At the vdW-DF-cx level, monoclinic Ta₂Te₃ (C2/m) shows a cell volume per atom of 25.6 Å³/atom. In experiments on it, the volume is 25.83 Å³/atom (diffraction).
At the DFT-r2SCAN level, orthorhombic ScSbS₃ (Pnma) shows a cell volume per atom of 23.7 Å³/atom.
At the r2SCAN+rVV10 level, monoclinic Tl₃NaTe₂ (C2/m) shows a cell volume per atom of 36.2 Å³/atom.
According to DFT-r2SCAN, monoclinic Rb₂SiS₃ (C2/m) has a cell volume per atom of 30.0 Å³/atom. When it is measured, the volume is 29.48 Å³/atom (296 K, diffraction).
According to DFT-HSE06, orthorhombic InSrON (Pca2₁) has a cell volume per atom of 18.1 Å³/atom.
At the DFT-PBEsol level, cubic In₄Ni₄Sr₃ (I-43m) shows a cell volume per atom of 22.0 Å³/atom.
According to DFT-r2SCAN, tetragonal Fe₈CoZn₃O₁₆ (P-4m2) has a cell volume per atom of 10.6 Å³/atom.
According to DFT-HSE06, cubic ordered In₁.₅Ga₀.₅O₃ (Ia-3) has a cell volume per atom of 12.2 Å³/atom.
At the DFT-r2SCAN level, tetragonal Pt₂YB₂C (I4/mmm) shows a cell volume per atom of 12.8 Å³/atom.
According to DFT-r2SCAN, TaWSi4 (P4/mmm) has a cell volume per atom of 13.9 Å³/atom.
At the DFT-r2SCAN level, tetragonal ReNaF₆ (P4₂/mcm) shows a cell volume per atom of 13.4 Å³/atom.
According to DFT-r2SCAN, NiTi austenite has a cell volume per atom of 13.3 Å³/atom. Experimentally, NiTi (P21/m) has a volume of 13.69 Å³/atom (diffraction).